Simulation summary

Within r2SCAN+D3(BJ), 1T-SnSSe (+3% (0001) biaxial strain) is found to have a mean atomic volume of 25.3 A^3/atom. RuNbN (P4/nmm, tetragonal) was studied in PBE, where its mean atomic volume equals 12.9 A^3/atom. Within LDA, B1 strontium oxide is found to have a mean atomic volume of 16.2 A^3/atom. When SrO (Fm-3m) is measured, the volume is 14.99 Å³/atom (diffraction). rock-salt barium telluride (Fm-3m, cubic) (+1.5% axial strain in the [110] direction) was studied in HSEsol, where its calculated smallest direct gap equals 2.565 eV. Within PET-OMat-S (machine-learned potential), MgZn2Se3 (I-4m2) is found to have a G_VRH of 22.80 GPa, a Young's modulus (Voigt–Reuss–Hill average) of 59.61 GPa, an elastic stiffness coefficient c11 of 88.92 GPa, an elastic stiffness coefficient c12 of 23.66 GPa, an elastic stiffness coefficient c13 of 41.80 GPa and an elastic stiffness coefficient c33 of 72.12 GPa. CoTiAl3 (P3m1, trigonal) was studied in PET-OMat-S (machine-learned potential), where its mean atomic volume equals 15.9 A^3/atom. L11 PtCu (R-3m, rhombohedral) (+3% axial strain in the [0001] direction) was studied in PBEsol, where its resistivity ρ at 300 K equals 3.4 micro-ohm cm. TaVW2 (P4/mmm, tetragonal) was studied in r2SCAN, where its Debye temperature from elastic constants equals 278.4 K. Within PBEsol, zinc-blende SiGe (F-43m) (-1.6% biaxial strain in the (001) plane) is found to have a mean atomic volume of 21.0 A^3/atom. Ta2WCN2 (P3m1, trigonal) was studied in PET-MAD-S 1.6 (machine-learned potential), where its bulk elastic modulus equals 281 GPa. Li3In2 (R-3m, rhombohedral) was studied in PBEsol, where its basal-plane resistivity due to electron-phonon scattering at 300 K equals 10.10 micro-ohm cm, its phonon-limited electrical resistivity ρc at 300 K equals 15.70 micro-ohm cm, its EPC constant λ equals 0.314 and its electron mean free path at 300 K equals 14.84 nm. Within MEAM (force field), titanium (P6/mmm, hexagonal) (at a pressure of 6 GPa) (remark: without LO-TO splitting) is found to have a maximum zone-center phonon frequency (no LO-TO splitting) of 272 cm⁻¹. VNbC (P3m1, trigonal) (same cell size and shape as TaNbC) was studied in PBEsol, where its elastic stiffness coefficient c33 equals 238.7 GPa, its elastic stiffness coefficient c44 equals 33.90 GPa, its Drude plasma energy ħω_p averaged over directions equals 2.314 eV, its ρ0λ averaged over transport directions equals 25.81 10⁻¹⁶ Ω m², its ab-plane ρ × λ equals 27.00 10⁻¹⁶ Ω m² and its ν (Hill average) equals 0.283. ordered ZnS0.5Te0.5 (P3m1, trigonal) was studied in r2SCAN, where its orientationally averaged effective hole mass (harmonic average) equals 0.300 m₀. BaLi (Pm-3m) was studied in PBEsol, where its bulk elastic modulus equals 11 GPa. AlBAs2 (P3m1, trigonal) was studied in PET-OMAD-S (machine-learned potential), where its mean atomic volume equals 18.1 A^3/atom.